Simulation summary

Compound	Space group	System	Method	Remark	Result	experimental value
tetragonal Ba2ZnF6	I4/mmm, tetragonal	-	DFT-r2SCAN	-	energy of formation -3.66 eV/atom	-
orthorhombic Ba4O3I2	C222, orthorhombic	-	r2SCAN+rVV10	-	net moment 0.00 μB/atom	-
Rb4H3Cl	Im-3m	-	r2SCAN+rVV10	-	density 3.14 g/cm³; energy above competing phases 44 meV/atom; cohesive energy 2.19 eV/atom	-
α-CsHF2	I4/mcm	-	r2SCAN+rVV10	-	net moment 0.00 μB/atom	-
cubic PrNi4In	F-43m, cubic	-	DFT-r2SCAN	-	density 9.09 g/cm³; energy above competing phases 31 meV/atom; states at Fermi level 0.58 per eV per atom	-
hexagonal Ir6Sn5SiB	P-62m, hexagonal	-	DFT-r2SCAN	-	net moment 0.00 μB/atom	-
rhombohedral PbHfO3	R3c, rhombohedral	start: r²SCAN	GW (G0W0@r2SCAN)	-	theoretical band gap 4.49 eV	PbHfO3 (perovskite, Pbam): band gap 3.4 eV (optical measurement)
orthorhombic BaSnS3 (111) surface	Pnma, orthorhombic	-	r2SCAN+rVV10	-	surface energy 0.60 J/m2	-
Sc3Si5/Si interface with 2/3 ML Al in plane 1 and a doping concentration of 3 × 10²⁰ cm⁻³	-	-	our DFT code (PBE)	-	work of separation 2.62 J/m²; Fermi level's depth in the slab's own bands 0.00 eV; log10 of the n-type contact resistivity -8.94 Ω cm²; log10 of the p-type contact resistivity -9.03 Ω cm²	-
trigonal CsLa2H2S2 (01-15) surface	P-3m1, trigonal	-	DFT-r2SCAN	-	work function 2.22 eV	-
Hf2OsIr2Pt3	C2/m	-	DFT-r2SCAN	-	largest atomic moment 0.15 μB; magnetisation 0.02 T; size of the spin polarisation at Fermi level 0.0 %; lead of parallel spins over the best other order 2 meV per magnetic atom	-
tetragonal LiTl2InCl6	I4/m, tetragonal	-	r2SCAN+rVV10, with polar phonons by Feynman's polaron	-	mass of the electrons' large polaron 2.582 mₑ	-
tetragonal TaAu2	P4/nmm, tetragonal	-	DFT-r2SCAN	-	net moment 0.00 μB/atom	-
monoclinic HgCr2O7	C2, monoclinic	-	r2SCAN+rVV10	-	volume 15.8 Å³/atom	-
Tl2BeTe2	P-4m2	-	DFT-HSE06	-	theoretical band gap 0.00 eV	-
In2O3: In2O3 with 1 N, 2 O and 1 H added, structure 3b6ca1	-	-	our DFT code (PBEsol)	-	energy from the start -0.58 eV	-
trigonal Ba5Ta2Nb2O15	P-3m1, trigonal	-	DFT-r2SCAN	-	net moment 0.00 μB/atom	-
Pt-covered Ru(0001) strained by −1% at a temperature of 65 °C and a pressure of 10000 Pa	-	-	our DFT code (PBE)	-	lowest exchange energy with the second layer 0.52 eV; barrier of O + H 0.66 eV; log10 of the cleaning time in seconds -3.24	-
trigonal NaAlTi2O6 (0001) surface	P-3, trigonal	-	DFT-r2SCAN	-	surface energy 0.28 J/m2	-
trigonal NiCu2Zn3	P-3m1, trigonal	-	DFT-r2SCAN	-	energy of formation -0.15 eV/atom	-
threefold oxygen vacancy next to the dopant in Sc-doped ZrO2 at Δμ(O) = −3.5 eV	-	-	VASP (HSE06 single points, Freysoldt)	Fermi level 2 eV below the conduction edge	formation energy 1.51 eV	-
CdCl2	P-3m1	-	DFT-HSE06	-	theoretical band gap 5.00 eV	CdCl2 (R-3m): band gap 6.4 eV (single crystal, near-normal-incidence reflectance)
orthorhombic Ce2BCN	Cmcm, orthorhombic	-	r2SCAN+rVV10	-	largest atomic moment 0.28 μB; magnetisation 0.06 T; size of the spin polarisation at Fermi level 52 %; lead of parallel spins over the best other order -1 meV per magnetic atom	-
Si: silicon with 1 C, 1 P and 1 H added, and 1 Si removed, in charge state +2, structure edbccf	-	-	our DFT code (PBEsol)	-	energy from the start -2.35 eV	-